DFT results

## GaP (P6_3/mmc)
LDA results
volume: 23.5 Å³/atom
experimental value: GaP (F-43m): volume 20.24 Å³/atom (diffraction)

## KLuS2 (R-3m)
PBE results
volume: 25.0 Å³/atom
experimental value: volume 24.61 Å³/atom (301 K, diffraction)

## Cd2Zn2S3Se (Pm)
PBE results
volume: 23.8 Å³/atom

## BiNbO4 (I-4m2)
PBE results
volume: 16.1 Å³/atom
experimental value: BiNbO4 (P-1): volume 13.55 Å³/atom (diffraction)

## PdAuSn8 (C222), -3% uniaxial strain along [010]
revPBE results
volume: 26.2 Å³/atom

## PdPtSe2 (R3m)
LDA results
volume: 18.6 Å³/atom

## Zr3CN (R-3), -2% (0001) biaxial strain
PBEsol results
volume: 14.2 Å³/atom

## Cu3Au-type PtCu3
revTPSS results
volume: 12.3 Å³/atom